r²SCAN+rVV10 predicts that K3TlCe2S6 (C2/m) has a conduction-band density-of-states effective mass of 37 m0, a conduction-band effective DOS at room temperature of 5.7e+21 per cm³, a CB1–CB2 separation of 0.00 eV, a hole effective mass m$_{p}$* of 2.2 m0, a DOS effective mass m*$_{DOS}$ (holes) of 2.3 m0 and an effective density of states in the valence band at room temperature of 9e+19 per cm³.

r2SCAN meta-GGA predicts that hexagonal Sc$_{2}$ZrO (P6$_{3}$/mmc, No. 194) has a net magnetic moment μ of 0.0 μB per atom.

r2SCAN meta-GGA predicts that hexagonal AmCl$_{3}$ (P6$_{3}$/m, No. 176) has an atomic volume of 25 Å³/atom. Experimentally, it has a volume of 24.86 Å³/atom (diffraction).

r2SCAN meta-GGA gives orthorhombic Zr$_{5}$Rh$_{6}$Zn (Immm, No. 71) a CIE L* of 70, a CIE 1976 a* coordinate of 1, a color parameter b* of -1 and a chroma C* of 2.